{"compound": "HgZnSSe", "space_group": "P63mc", "method": "LDA", "remark": "without LO-TO splitting", "highest optical phonon frequency at Γ [cm⁻¹]": 343}
{"compound": "Cl2 Cs2 F4 Ti1", "space_group": "C2/m, no. 12", "system": "P = 3 GPa", "method": "BEEF-vdW", "remark": "without LO-TO splitting", "highest optical phonon frequency at Γ [cm⁻¹]": 564}
{"compound": "Al1 Mg4 Pd1", "space_group": "I422, no. 97", "method": "HSE06", "remark": "without LO-TO splitting", "highest optical phonon frequency at Γ [cm⁻¹]": 324}
{"compound": "1T-PdSe2", "system": "+2% strain along [0001], no Poisson relaxation", "experimental value": "unstrained PdSe2 (orthorhombic puckered pentagonal layered, Pbca): highest zone-centre phonon 271.5 cm⁻¹ (300 K, Raman)", "method": "HSE06", "remark": "without LO-TO splitting", "highest optical phonon frequency at Γ [cm⁻¹]": 249}
{"compound": "Br1 I2 K1", "space_group": "P63/mmc, no. 194", "method": "LDA", "remark": "without LO-TO splitting", "highest optical phonon frequency at Γ [cm⁻¹]": 200}
{"compound": "Cd2ZnS2Te", "space_group": "Imm2", "method": "PBEsol", "remark": "without LO-TO splitting", "highest optical phonon frequency at Γ [cm⁻¹]": 279}
{"compound": "Hg3 S7 Se1 Zn5", "space_group": "P3m1, no. 156", "method": "PET-MAD-S 1.6 (machine-learned potential)", "remark": "without LO-TO splitting", "highest optical phonon frequency at Γ [cm⁻¹]": 330}
{"compound": "In1 Sc3 Se6 Tl2", "space_group": "C2/m, no. 12", "method": "PET-MAD-S 1.6 (machine-learned potential)", "remark": "without LO-TO splitting", "highest optical phonon frequency at Γ [cm⁻¹]": 268}
{"compound": "S1 Ti1 Y1", "space_group": "P4/nmm, no. 129", "method": "MACE-MPA-0 (machine-learned potential)", "remark": "without LO-TO splitting", "highest optical phonon frequency at Γ [cm⁻¹]": 299}
{"compound": "Ag2 Ni1 Y3", "space_group": "P4/mmm, no. 123", "method": "r2SCAN", "remark": "without LO-TO splitting", "highest optical phonon frequency at Γ [cm⁻¹]": 171}
{"compound": "hexagonal ZnS", "experimental value": "ZnS (F-43m): highest zone-centre phonon 276.9 cm⁻¹ (inelastic neutron scattering at room temperature)", "method": "SG4", "remark": "without LO-TO splitting", "highest optical phonon frequency at Γ [cm⁻¹]": 336}
{"compound": "ordered Ge0.5Si0.5O2", "space_group": "Pmmm, no. 47", "method": "r2SCAN", "remark": "without LO-TO splitting", "highest optical phonon frequency at Γ [cm⁻¹]": 929}
{"compound": "Al1 Ni1 P1", "space_group": "P4/nmm, no. 129", "method": "HSE06", "remark": "without LO-TO splitting", "highest optical phonon frequency at Γ [cm⁻¹]": 468}
{"compound": "Ba1 F6 W1", "space_group": "Fm-3m, no. 225", "system": "uniaxial [001] strain of +2%", "method": "SevenNet-l3i5 (machine-learned potential)", "remark": "without LO-TO splitting", "highest optical phonon frequency at Γ [cm⁻¹]": 589}
{"compound": "Al1 Pt5", "space_group": "P-62m, no. 189", "system": "constrained to the Pt5In lattice", "method": "r2SCAN", "remark": "without LO-TO splitting", "highest optical phonon frequency at Γ [cm⁻¹]": 166}
{"compound": "La6As2SbBi3", "space_group": "C2/m", "system": "at 3 GPa", "method": "PET-MAD-S 1.6 (machine-learned potential)", "remark": "without LO-TO splitting", "highest optical phonon frequency at Γ [cm⁻¹]": 151}
{"compound": "ScGaAlN3", "space_group": "Imm2", "system": "-1.5% uniaxial strain along [010]", "method": "PBEsol", "remark": "without LO-TO splitting", "highest optical phonon frequency at Γ [cm⁻¹]": 626}
{"compound": "Al1 Cu2", "space_group": "I4/mmm, no. 139", "system": "constrained to the Au2Al lattice", "method": "PBEsol", "remark": "without LO-TO splitting", "highest optical phonon frequency at Γ [cm⁻¹]": 152}
{"compound": "Co3NiRu4", "space_group": "Im-3m", "method": "HSE06", "remark": "doubtful; without LO-TO splitting", "highest optical phonon frequency at Γ [cm⁻¹]": 279}
{"compound": "SnSi3", "space_group": "P-6m2", "method": "HSE06", "remark": "without LO-TO splitting", "highest optical phonon frequency at Γ [cm⁻¹]": 476}
{"compound": "As1 Ba1 In1 O6 Sr1", "space_group": "F-43m, no. 216", "method": "r2SCAN", "remark": "without LO-TO splitting", "highest optical phonon frequency at Γ [cm⁻¹]": 764}
{"compound": "Co2 Cu1 Nb1", "space_group": "Fm-3m, no. 225", "system": "(001)-plane biaxial strain: -0.75%", "method": "PBEsol", "remark": "without LO-TO splitting", "highest optical phonon frequency at Γ [cm⁻¹]": 254}
{"compound": "Br2 Cl1 K3", "space_group": "P-3m1, no. 164", "system": "P = 1.5 GPa", "method": "PBEsol", "remark": "without LO-TO splitting", "highest optical phonon frequency at Γ [cm⁻¹]": 182}
{"compound": "LiBaSb", "space_group": "P-6m2", "method": "AM05", "remark": "without LO-TO splitting", "highest optical phonon frequency at Γ [cm⁻¹]": 345}
{"compound": "Cr1 Si2", "space_group": "Fddd, no. 70", "system": "(001) in-plane biaxial strain of +3%, no out-of-plane cell relaxation", "experimental value": "Cr1 Si2 (P6222): highest zone-centre phonon 456 cm⁻¹ (the highest Raman-active mode, at 295 K, by Raman spectroscopy, on a single crystal)", "method": "HSE06", "remark": "without LO-TO splitting", "highest optical phonon frequency at Γ [cm⁻¹]": 492}
{"compound": "BaCdO2", "space_group": "R-3m", "method": "PBEsol", "remark": "without LO-TO splitting", "highest optical phonon frequency at Γ [cm⁻¹]": 408}
{"compound": "Cu4 Nb1", "space_group": "I4/m, no. 87", "method": "PET-OMat-S (machine-learned potential)", "remark": "without LO-TO splitting", "highest optical phonon frequency at Γ [cm⁻¹]": 237}
{"compound": "Ga1 Sb1", "system": "(111)-plane biaxial strain: +1.6%", "experimental value": "unstrained Ga1 Sb1 (zinc blende, F-43m): highest zone-centre phonon 225.6 cm⁻¹ (Raman scattering)", "method": "r2SCAN", "remark": "without LO-TO splitting", "highest optical phonon frequency at Γ [cm⁻¹]": 220}
{"compound": "1T-SnSe2", "space_group": "P-3m1, no. 164", "system": "+4.5% strain along [11-20], no Poisson relaxation", "method": "PET-OMat-S+D3(BJ) (machine-learned potential)", "remark": "without LO-TO splitting", "highest optical phonon frequency at Γ [cm⁻¹]": 233}
{"compound": "Ge1 Mg3 O1", "space_group": "Pm-3m, no. 221", "method": "HSE06", "remark": "without LO-TO splitting", "highest optical phonon frequency at Γ [cm⁻¹]": 422}
{"compound": "D022 VNi3", "space_group": "I4/mmm", "system": "+1.6% uniaxial strain along [001]", "method": "MEAM (force field)", "remark": "without LO-TO splitting", "highest optical phonon frequency at Γ [cm⁻¹]": 418}
{"compound": "In2Ga2As3Sb", "space_group": "P3m1", "system": "+1.6% uniaxial strain along [1-100]", "method": "PET-OMAD-S (machine-learned potential)", "remark": "without LO-TO splitting", "highest optical phonon frequency at Γ [cm⁻¹]": 240}